First-principles data

[r2SCAN] strontium zinc oxide (SrZnO2) (space group R-3m), N-for-O substitution, sublattice concentration 1/14: net μ_spin per cell = 1 μB
[HSE06] molybdenum phosphide (MoP), film, in (110) orientation,, t ≈ 8 Å, outermost P atoms replaced with As: N(E) within ~0.2 eV of EF = 0.554 states/eV per atom
[r2SCAN+SOC] palladium boride (Pd2B) (space group Pnnm): N(E) within ~0.4 eV of EF = 0.254 states/eV per atom
[HISS] delta-AuSn (space group P63/mmc), vanadium-for-Au substitution, sublattice concentration 1/16 (remark: doubtful): N(E) within ~0.4 eV of EF = 0.274 states/eV per atom, net μ_spin per cell = 3.576 μB
[r2SCAN+rVV10] α-NiMoO4 (space group C2/m), Ga substituting for Ni (site 1 of 2), 1 in 4: net μ_spin per cell = 5 μB, highest spin magnetic moment among all atomic sites = 1.648 μB
[r2SCAN+rVV10] sodium tin bromide (Na2SnBr4) (space group Cmmm), Pb-for-Sn substitution, sublattice concentration 1/4: substitutional energy = -0.68 eV
[vdW-DF2] zirconium nickel silicide (ZrNi2Si2) (space group I4/mmm), Al-for-Ni substitution, sublattice concentration 1/10 (remark: doubtful: it includes the strain energy of another functional's geometry): substitutional energy = 0.67 eV
[r2SCAN] ordered Si0.5Ge0.25Sn0.25 (space group P2/m), Al-for-Si substitution (next to 1 Ge and 3 Si), sublattice concentration 1/16: unit-cell edge length a = 7.051 Å, lattice parameter b = 4.063 Å, c-axis length = 7.169 Å, mean dopant-site bond length (CN = 4) = 2.509 Å, relative variation of the volume per atom = 0.389 %
[r2SCAN] TiCu6GeSe8 (space group I-4m2), neutral Se vacancy (next to 3 Cu and 1 Ti), 32-atom cell, from the pure elements (remark: doubtful: it includes the strain energy of another functional's geometry): formation energy E_f = 2.50 eV
[LDA] ordered Sn0.25Ge0.625Si0.125 (space group P1): V/N = 25.1 Å3/atom
[PET-MAD-S 1.6 (machine-learned potential)] Mg5Rh2Pt intermetallic (space group Pbam), neutral Rh-on-Pt antisite, 32-atom supercell, elemental reference states: formation energy E_f = 0.93 eV
[LDA] La2Ag3CuSn4 (space group P-4m2), neutral Ag-on-Sn antisite (site 2 of 3), 30-atom cell: N(E) within ~0.4 eV of EF = 0.390 states/eV per atom
[GAM] ordered In0.625Ga0.375As (space group Pmm2), S-for-As substitution (site 1 of 6), sublattice concentration 1/16 (remark: doubtful: it includes the strain energy of another functional's geometry): substitutional energy = -0.23 eV
[r2SCAN] indium tin iodide (InSnI3) (space group C2/m), (001)-oriented surface, 11.6 Å slab: ionization energy = 5.50 eV
[PBEsol] Ni3In (space group Pm-3m), (311) surface, 6.7 Å film: work function Φ = 4.54 eV
[SevenNet-0 (machine-learned potential)] TiTa2NbCo8 (space group Pmm2), neutral Ti-on-Co antisite (site 4 of 4), 24-atom cell, from the pure elements: formation energy E_f = 0.09 eV
[r2SCAN+D3(BJ)] GeP (space group R3m), freestanding sheet, 3 ML (remark: doubtful): ionization energy = 5.10 eV
[HISS] Sc3Ag2Ga4 intermetallic (space group C2/m), (010)-oriented surface, 8.8 Å slab: work function Φ = 4.20 eV
[r2SCAN0] bismuth indium selenide (Bi3InSe6) (space group Cm), Si-for-Bi substitution (site 2 of 3), sublattice concentration 1/9: computed largest spacing between adjacent energy levels near the Fermi level = 1.315 eV, computed HOMO-LUMO energy gap ΔEHL = 1.315 eV, net μ_spin per cell = 1 μB, highest spin magnetic moment among all atomic sites = 0.296 μB; vs observed: Bi1.5In0.5Se3 (alloy, R-3m): band gap = 0.6 eV (film, optical)
[PBEsol] CuAl11 intermetallic (space group C2/m), (100)-oriented surface, 21.7 Å slab: N(E) within ~0.2 eV of EF = 0.390 states/eV per atom
[HISS] scandium zinc selenide (Sc6ZnSe5) (space group C2/m), (010)-oriented surface, 11.4 Å slab: computed electronic band gap = 0.00 eV
[DD-RSH-CAM] potassium lithium magnesium oxide (KLiMgO2) (space group C2/m), neutral O vacancy (5-fold site), 30 atoms/cell: computed HOMO-LUMO energy gap ΔEHL = 3.772 eV
[HISS] Ag2Cu5Al5 intermetallic (space group P3m1): N(E) within ~0.4 eV of EF = 0.249 states/eV per atom
[HSE06] cesium iron selenide (CsFe2Se3) (space group Cmcm), (110)-oriented surface, 14.8 Å slab: total magnetic moment per atom = 0.83 μB/atom
[r2SCAN+D3(BJ)] β-GaSe, Fe-for-Se substitution, sublattice concentration 1/16: unit-cell edge length a = 3.740 Å, c-axis length = 15.63 Å, mean dopant-site bond length (CN = 3) = 2.554 Å, relative variation of the volume per atom = -3.752 %
[LDA] infinite-layer SrCuO2 (space group P4/mmm), Re-for-Sr substitution, sublattice concentration 1/8 (remark: doubtful): net μ_spin per cell = 2.037 μB
[HSE06] Ca2AuGa intermetallic (space group P4/mmm), (110)-oriented surface, 5.0 Å slab: computed electronic band gap = 0.00 eV
[r2SCAN] CuHgSI (space group Pna21), neutral Cu-on-S antisite, 32 atoms/cell: computed largest spacing between adjacent energy levels near the Fermi level = 0.585 eV, computed HOMO-LUMO energy gap ΔEHL = 0.067 eV
[HSE06] Fe2CoNi3 intermetallic (space group Cmmm), (100)-oriented surface, 5.2 Å slab: highest spin magnetic moment among all atomic sites = 3.429 μB
[HSE06] aluminum zirconium oxide (Al2ZrO5) (space group Cmcm): enthalpy of formation = -3.23 eV per atom
[r2SCAN0] Rh2O3(II), P-for-O substitution (site 1 of 2), sublattice concentration 1/24 (remark: doubtful: the run may have ended in a false, metastable or unconverged electronic or spin state): computed largest spacing between adjacent energy levels near the Fermi level = 1.704 eV, computed HOMO-LUMO energy gap ΔEHL = 0.000 eV; vs observed: undoped Rh2O3 (corundum, R-3c): optical gap = 1.22 eV (298 K, indirect, reflectance)
[r2SCAN] Sr2MnSi2O7 (space group P-421m), neutral Si-on-Mn antisite, 48 atoms/cell: average outward displacement of the defect's nearest neighbors = -0.380 Å, largest displacement of a host atom = 0.491 Å